First-principles data

- Mo8Ni (space group I4/mmm, No. 139): BLYP electronic DOS in a window of about ±0.2 eV centered on the Fermi energy 1.107 states/eV per atom
- Y6Te2S (space group C2/m, No. 12): vdW-DF-C09 (remark: doubtful: the cell's symmetry or starting geometry may have kept it from a lower structure) electronic DOS in a window of about ±0.2 eV centered on the Fermi energy 1.205 states/eV per atom
- Cs2AuBi (space group Cmcm, No. 63): HSE06 hybrid DFT a 11.95 angstrom, cell parameter along the b axis 8.109 angstrom, unit-cell parameter c 7.493 angstrom, D_calc 6.148 g/cm³, mean nearest-neighbour (NN) spacing 3.238 angstrom
- RuO2 (space group Pa-3, No. 205): MACE-MPA-0 (machine-learned potential) V/N 10.0 Å3/atom [observed: RuO2 (P42/mnm): volume = 10.45 Å³/atom (diffraction)]
- In2Al3As3Sb2 (space group Imm2, No. 44): r2SCAN meta-GGA calculated bandgap energy 0.77 eV
- YH3 (space group Pmmn, No. 59): HSE06 hybrid DFT electron effective mass m* 0.43 m_e
- Mn7Co (space group R-3m): DFT (PBEsol) softest optical mode frequency at q = 0 (negative if unstable) 139.9 cm⁻¹
- GeSe2 (space group Fdd2, No. 43), applied [100]–[010] shear of +1.8%: r2SCAN meta-GGA electron effective mass m* 2.82 m_e
- MnFeCo3Ni3 (space group Cmmm): MEAM (force field) transverse sound velocity vt of the polycrystalline aggregate 3.091 km/s, ΘD (elastic) 459.9 K
- Cr2TaMoC4 (space group Cm, No. 8): r2SCAN meta-GGA D_calc 9.195 g/cm³, mean nearest-neighbour (NN) spacing 2.089 angstrom, a 9.909 angstrom, cell parameter along the b axis 5.714 angstrom, unit-cell parameter c 7.382 angstrom, ∠(a, c) of the conventional cell 132.2 degrees
- BaSrSn4O6 (space group Amm2, No. 38): DSH calculated bandgap energy 1.42 eV
- In2PbC (space group P63/mmc): HSE06 hybrid DFT formation energy per atom 0.66 eV per atom
- AgAu4InSn2 (space group Pmm2, No. 25): DFT (PBEsol) a 5.166 angstrom, unit-cell parameter c 4.835 angstrom, D_calc 13.18 g/cm³, mean nearest-neighbour (NN) spacing 2.849 angstrom
- Fe5Pd6Ge (space group Immm), on the lattice of Fe5Ni6Ge: DFT (PBEsol) electronic DOS in a window of about ±0.4 eV centered on the Fermi energy 0.757 states/eV per atom, DOS spin polarization near EF -27.18 %, largest on-site spin moment 2.523 Bohr magnetons
- Ag2AlGaO4 (space group R-3m, No. 166): HSE06 hybrid DFT formation energy per atom -1.65 eV per atom
- Rb4ZnCdPbSn (space group Cm, No. 8): DFT (PBEsol) (remark: doubtful: the gap is so narrow that the bands may be inverted) electron effective mass m* 0.35 m_e
- C6H6BrN (space group P21/m), at 6 GPa: r2SCAN+D3(BJ) softest optical mode frequency at q = 0 (negative if unstable) 47.84 cm⁻¹
- PbNi2Br6 (space group P-31m): rVV10 hole effective mass (harmonic mean over directions) 1.504 m_e, Hill shear modulus 6.98 GPa, aggregate Young's modulus Y (VRH) 19.07 GPa, C11 57.46 GPa, C12 23.10 GPa, C13 10.56 GPa
- Pd5Ag2Sb (space group I4/mmm, No. 139): PET-OMat-S (machine-learned potential) C44 62.55 GPa, Poisson's ratio (Voigt–Reuss–Hill average) 0.367, longitudinal wave velocity of the polycrystalline aggregate 4.070 km/s, transverse sound velocity vt of the polycrystalline aggregate 1.865 km/s, ΘD (elastic) 245.6 K
- C2H7N3O2 (space group P-1, No. 2): r2SCAN+D3(BJ) V/N 7.6 Å3/atom [observed: volume = 7.98 Å³/atom (293 K, diffraction)]
- InSnBi (space group Cm, No. 8): DFT (PBEsol) V/N 30.3 Å3/atom
- RbInHf2O6 (space group P4/mmm, No. 123): r2SCAN meta-GGA V/N 14.9 Å3/atom
- CsMoSeO6 (space group P312, No. 149): DFT-LDA (remark: doubtful: it includes the strain energy of another functional's geometry) formation energy per atom -1.70 eV per atom
- Sn2MgO3 (space group Pmn21), +2% biaxial strain in the (001) plane, other dimensions held: PET-OMAD-S (machine-learned potential) elastic strain energy 3.304 meV/atom, average in-plane stress (σxx + σyy)/2 (tensile > 0) 1.291 GPa